crystal & symmetry & case & functional & remark & result & experimental value \\
\hline
ordered Cd$_{0.25}$Zn$_{0.75}$Se & Amm2 & - & SevenNet-l3i5 (machine-learned potential) & - & energy of formation -0.63 eV/atom & - \\
Al$_{3}$PAs$_{2}$ & P3m1 & - & PBEsol & - & static permittivity 11.2 & - \\
Ni2CuSn & Fm-3m & - & PBE & - & energy of formation -0.09 eV/atom & - \\
HgZnSeTe & Pmm2 & biaxially strained by +1% in the (100) plane, cell otherwise fixed & SevenNet-0 (machine-learned potential) & - & lowest optical phonon at the zone centre (negative if imaginary) 33.96 cm⁻¹ & - \\
NiAg & R-3m & on the lattice of NiCu & AM05 & doubtful & density of states within about 0.2 eV of the Fermi level 0.785 states/eV per atom; spin polarisation near the Fermi level -18.00 % & - \\
θ-tantalum nitride & - & - & PBEsol & - & density of states within about 0.2 eV of the Fermi level 0.036 states/eV per atom; shear modulus (Hill average) 256.1 GPa; Young's modulus (Hill average) 622.6 GPa; elastic constant C11 673.6 GPa; elastic constant C12 218.8 GPa; elastic constant C13 161.9 GPa & TaN (ε, P-62m): Young's modulus = 575.65 GPa (293 K) \\
Co & Fm-3m & - & PBE & - & density of states within about 0.2 eV of the Fermi level 1.177 states/eV per atom; mean Fermi velocity 3.743 10⁵ m/s; spin polarisation near the Fermi level -73.62 %; shear modulus (Hill average) 103.3 GPa; Young's modulus (Hill average) 267.2 GPa; elastic constant C11 297.4 GPa & Young's modulus = 199.7 GPa (β (fcc), 298 K), C11 = 225 GPa (298 K); Co (hcp, P63/mmc): shear modulus = 75.8 GPa \\
gahnite (zinc aluminate) & - & biaxially strained by -1.6% in the (001) plane & PBE & - & density 4.522 g/cm³; mean distance to the nearest neighbour 1.922 Å; shortest distance from Zn to its first shell of neighbours 1.964 Å; longest distance from Zn to its first shell of neighbours 1.964 Å; strain normal to the (001) plane 1.718 % & unstrained ZnAl2O4 (gahnite, Fd-3m): density = 4.55 g/cm³ \\